Simulation summary

AsF5 (I4/m), at 1.5 GPa by PBE+D3(BJ) → calculated bandgap energy 3.67 eV
ZrSe2, sheet by r2SCAN meta-GGA → calculated bandgap energy 0.70 eV
cubic Ba2ZrTiO6 (No. 225), +1.5% biaxial strain parallel to (001), zero out-of-plane strain by B3LYP → calculated bandgap energy 4.11 eV [expt.: unstrained Ba2ZrTiO6 (alloy, Pm-3m): band gap 3.3 eV (diffuse reflectance)]
orthorhombic AlGaAsP (No. 25), +2.4% biaxial strain parallel to (010), zero out-of-plane strain by HSE06@PBE → calculated bandgap energy 2.06 eV
MoSe2, sheet by HSE06 hybrid DFT → calculated bandgap energy 1.90 eV
monoclinic TaNb3VN5 (No. 8), (001) plane strained biaxially by -2.4% by DFT (PBEsol) → calculated bandgap energy 0.00 eV
Al4P2AsSb (Pmm2) by GW (G0W0 from PBE) (remark: doubtful: the step to a band edge, which was taken from another method's bands, may not hold here) → calculated bandgap energy 1.63 eV
2H-WSe2 (P63/mmc), -3% biaxial strain in the (0001) plane by GFN1-xTB (tight binding) → calculated bandgap energy 1.18 eV [expt.: unstrained WSe2 (P63/mmc): band gap 1.21 eV (indirect, bulk)]
hexagonal RbAlSiO4 (No. 173), +1.5% strain applied along the [11-20] axis by HSE06@PBE → calculated bandgap energy 6.16 eV
trigonal Se (No. 154), +3% strain applied along the [11-20] axis by PBE+D3(BJ) → calculated bandgap energy 0.56 eV [expt.: unstrained Se (grey (trigonal), P3121): band gap 1.8 eV]
rhombohedral ordered Ba0.5Ca0.5F2 (No. 166), lattice fixed to that of SrCaF4 by DFT (PBEsol) → calculated bandgap energy 6.83 eV
tetragonal CaSrHf2O6 (No. 123) by HSE06@PBE → calculated bandgap energy 5.58 eV